Computed values

Formula; Space group; System; Theory; Remark; Result; expt.
Ba2SrMn3O7; Pmmm; -; r²SCAN; -; total magnetic moment per atom 0.98 Bohr magnetons per atom; -
Fe2CoMn; P4/mmm; -; LDA; -; total magnetic moment per atom 0.00 Bohr magnetons per atom; -
LiBiZr2O6; P4/mmm; -; GGA-PBE; -; "calculated density 5.818 g/cm3; average nearest-neighbor distance ⟨dNN⟩ 2.225 Å; lattice parameter a 4.114 Å; c 8.337 Å; Bi-site bond length averaged over the 12 nearest neighbours 2.804 Å"; -
H4FeO2Cl2; C2/m; +1% equibiaxial strain in (010); GGA-PBEsol; -; total magnetic moment per atom 0.44 Bohr magnetons per atom; unstrained H4FeO2Cl2 (C2/m): saturation moment per atom = 0.4722 μB (in a saturating field, 4 K, static-field magnetization)
GaAlB2N4; P1; P1 ordered phase, 58% dissimilar pairs; GGA-PBEsol; -; mean atomic volume 8.9 A^3/atom; -
Au8O3S; P-42m; -1.6% equibiaxial strain in (001); HSE06@PBE; -; calculated energy gap 1.38 eV; -
CaCl2-type calcium bromide; -; +1% uniaxial strain parallel to [010]; GGA-PBEsol; -; "hole effective mass (harmonic mean over directions) 0.817 m0; strain energy 0.146 meV per atom; uniaxial tensile stress (negative in compression) 0.161 GPa"; -
Sc2YGa2N5; R3m; -; PET-OMat-S (machine-learned potential); -; ΔHf -1.09 eV/atom; -
MoTe2; -; sheet; GGA-PBE; -; N(E) within ~0.2 eV of EF 0.244 states/eV per atom; -
cubic double perovskite Ba2BiTaO6; -; -; GGA-PBE; -; "lattice parameter a 8.666 Å; calculated density 7.762 g/cm3; average nearest-neighbor distance ⟨dNN⟩ 2.245 Å"; -
Ti3CN2; Immm; -2.4% biaxial strain in the (010) plane; r²SCAN; -; "longest C–neighbour distance in the first coordination sphere 2.155 Å; relative change in the (010) interplanar spacing 1.147 %"; -
SnF2; Fm-3m; on the lattice of PbF2; LDA; -; "lowest ω_opt(Γ) (< 0 if imaginary) -57.21 cm^-1; one-third of the trace of the high-frequency dielectric tensor 3.854; directionally averaged long-wavelength refractive index 1.963; birefringence (ne − no) 0.000"; -
GeSi2N4; I-42d; -; MACE-MPA-0 (machine-learned potential); -; ΔHf -0.70 eV/atom; -
cubic perovskite barium ruthenate; Pm-3m; P = 4 GPa; LDA; -; mean atomic volume 12.1 A^3/atom; BaRuO3 (R-3m) at ambient pressure: volume = 13.78 Å³/atom (diffraction)
pyrochlore calcium pyrotantalate; -; -; GGA-PBEsol; -; "calculated density 6.512 g/cm3; average nearest-neighbor distance ⟨dNN⟩ 2.050 Å; lattice parameter a 10.42 Å; Ca-site bond length averaged over the 2 nearest neighbours 2.255 Å"; a = 10.42 Å (pyrochlore)
ZrPtSe4; -; sheet; HSE; -; IP 5.37 eV; -
PbCd2S3; Cc; P1-type ordering; mBJ; -; calculated energy gap 2.82 eV; -
vacancy-ordered double perovskite Rb2TiCl6; Fm-3m; -; GGA-PBE; -; static εr 8.6; -
silver antimony sulfide; R-3m; -; GGA-PBE; -; ΔHf -0.14 eV/atom; AgSbS2 (phase not stated): formation enthalpy = -103 kJ/mol (298 K, EMF)
naquite (iron monosilicide); -; -; GW (G₀W₀@PBE); doubtful: the step to a band edge, which was taken from another method's bands, may not hold here; calculated energy gap 0.20 eV; band gap = 0.06 eV (B20, approximate value)
ω-tantalum metal; -; -; r²SCAN; doubtful: the average over energy may be far from the value at the Fermi level itself, and can even change the other way; N(E) within ~0.2 eV of EF 0.986 states/eV per atom; -
MgCu2; I4/mmm; +1.5% uniaxial strain along [100]; WC; -; mean atomic volume 13.7 A^3/atom; unstrained MgCu2 (Fd-3m): volume = 14.42 Å³/atom (diffraction)
ordered Sn0.2Si0.3Ge0.5; R3m; -3% uniaxial strain parallel to [1-100]; SevenNet-l3i5 (machine-learned potential); -; "strain energy 5.172 meV per atom; uniaxial tensile stress (negative in compression) -2.201 GPa"; -
PbCdSnTe4; R3m; -3% uniaxial strain parallel to [0001]; GGA-PBE; -; calculated energy gap 0.00 eV; -